Simulation summary

B20 PtAl (P213), [110]–[001] shear strain: +1.5% by r2SCAN+SOC → density of states within about 0.2 eV of the Fermi level 0.190 states/eV per atom, energy relative to the unstrained cell 0.827 meV/atom, shear stress 1.214 GPa
Ti3VCN (Imm2) by MACE-MPA-0 (machine-learned potential) → shear modulus (Hill average) 92.88 GPa, Young's modulus (Hill average) 236.7 GPa, Poisson's ratio (Hill average) 0.274, longitudinal speed of sound in a polycrystal 7.826 km/s, transverse speed of sound in a polycrystal 4.365 km/s, elastic Debye temperature 623.1 K
tetragonal PtCu (P4/nmm) by SG4 → density of states within about 0.2 eV of the Fermi level 0.829 states/eV per atom, mean Fermi velocity 4.204 10⁵ m/s, Drude plasma energy (mean over directions) 6.597 eV, Drude plasma energy (in the basal plane) 7.249 eV, Drude plasma energy (along c) 5.046 eV, resistivity times mean free path, ρλ (mean over directions) 7.311 10⁻¹⁶ Ω m²
rhombohedral InBiO2 (R-3m) by DFT (LDA) → energy of formation -1.37 eV/atom
MgIn2TiO6 (R3) by DFT (r2SCAN) → volume 11.4 Å³/atom
trigonal Li3LaAs2 (P-3m1) by LC-ωPBE → lowest optical phonon at the zone centre (negative if imaginary) 119.5 cm⁻¹
hexagonal tantalum diarsenide (TaAs2) (P6222), under 10 GPa pressure by rVV10 → theoretical band gap 0.00 eV
triclinic Cs2RbK3TeS2Se3 (P1) by DFT (r2SCAN) → hole mass (harmonic mean over directions) 2.874 m_e, highest zone-centre vibration of the computed cell 366.3 cm⁻¹, energy of mixing from Rb3K3TeS2Se3 and Cs3K3TeS2Se3 in the R3 structure 1.852 meV/atom
orthorhombic TiCr3 (Immm) by revTPSS (remark: doubtful: it includes the strain energy of another functional's geometry) → energy of formation 0.05 eV/atom
δ′-niobium mononitride, under uniaxial strain of +1.5% in the [1-100] direction by DFT-PBEsol → volume 10.5 Å³/atom; vs experiment: unstrained NbN (P63/mmc): volume 10.55 Å³/atom (diffraction)
tetragonal ordered Ba0.5Ca0.5Se (P4/mmm) by GW (G0W0@r2SCAN) → theoretical band gap 3.50 eV
TaAs (I41md), +1.5% uniaxial strain along [001] by AM05 (remark: without LO-TO splitting) → top optical phonon 259 cm-1; vs experiment: unstrained TaAs (non-centrosymmetric body-centred tetragonal, I41md): highest zone-centre phonon 260.9 cm⁻¹ (single crystal, 300 K, polarized Raman scattering)
Li2ZnAsS4 (I-42m) by PET-OMAD-S (machine-learned potential) (remark: doubtful: the cell is unstable against strain in DFT) → elastic constant C44 13.27 GPa, Poisson's ratio (Hill average) 0.386, longitudinal speed of sound in a polycrystal 4.476 km/s, transverse speed of sound in a polycrystal 1.929 km/s, elastic Debye temperature 238.6 K
ZnSnF6 (R-3), -1.5% biaxial strain in the (0001) plane by PET-OMat-S (machine-learned potential) → volume 14.3 Å³/atom; vs experiment: unstrained ZnSnF6 (R-3): volume 13.55 Å³/atom (diffraction)
orthorhombic AgAl3 (Pmmm) by DFT (r2SCAN) → electron-phonon coupling constant λ 0.454, electrons' mean free path at 300 K 14.53 nm
BaSr3Mg4 (Im-3m) by vdW-DF3-opt2 → volume 36.6 Å³/atom
ZrTi2CdIn2 (I4/mmm), on the lattice of ZrTi2ZnIn2 by DFT (r2SCAN) → mean distance to the nearest neighbour 2.955 Å, mean distance from the Cd site to its 12 nearest neighbours 2.991 Å
SnGe8Pb3 (Pmm2), at 0.5 GPa by DFT (r2SCAN) → density of states within about 0.4 eV of the Fermi level 0.140 states/eV per atom
orthorhombic CoNiAgIr (Pmm2), under uniaxial strain of +0.5% in the [010] direction by DFT (r2SCAN) → lowest optical phonon at the zone centre (negative if imaginary) 78.14 cm⁻¹
orthorhombic Al4NP2As (Pmm2) by r2SCAN+rVV10+SOC → energy of formation -0.71 eV/atom
orthorhombic WAlO4 (Cmmm) by DFT (r2SCAN) (remark: without LO-TO splitting) → top optical phonon 890 cm-1
rhombohedral La4Ga2Al (R-3m) by SevenNet-0 (machine-learned potential) → shear modulus (Hill average) 7.27 GPa, Young's modulus (Hill average) 20.46 GPa, elastic constant C11 50.20 GPa, elastic constant C12 37.87 GPa, elastic constant C13 25.33 GPa, elastic constant C33 54.89 GPa
trigonal ordered Ga0.625In0.375P (P3m1) by DFT-PBEsol → transverse speed of sound in a polycrystal 3.067 km/s, elastic Debye temperature 362.3 K
orthorhombic B2NP (Pmn21) by WC → hole mass (harmonic mean over directions) 0.373 m_e
antiperovskite Sr3SnO (Pm-3m), under uniaxial strain of -1.6% in the [001] direction by DFT-PBEsol → volume 26.1 Å³/atom
hexagonal Fe3Ni (P63/mmc) by SevenNet-l3i5 (machine-learned potential) (remark: not the ground state; without LO-TO splitting) → top optical phonon 236 cm-1
CaLi (Pm-3m) by GW (G0W0@PBEsol) → density of states within about 0.2 eV of the Fermi level 0.779 states/eV per atom, mean Fermi velocity 6.537 10⁵ m/s
ZrGeO4 (Cmmm) by DFT-PBEsol → highest zone-centre vibration of the computed cell 780.8 cm⁻¹
Nb5V (C2/m) by SOGGA → density of states within about 0.2 eV of the Fermi level 1.494 states/eV per atom
trigonal WCrSi2C4 (P3m1), keeping the WMoSi2C4 lattice by HISS → theoretical band gap 0.00 eV
monoclinic InSbS3 (C2/m), +1% biaxial (100) strain at constant perpendicular cell length by PET-MAD-S 1.6+D3(BJ) (machine-learned potential) (remark: without LO-TO splitting) → top optical phonon 317 cm-1
PdSb2 (Pnnm) by hybrid DFT (HSE06) → density of states within about 0.2 eV of the Fermi level 0.345 states/eV per atom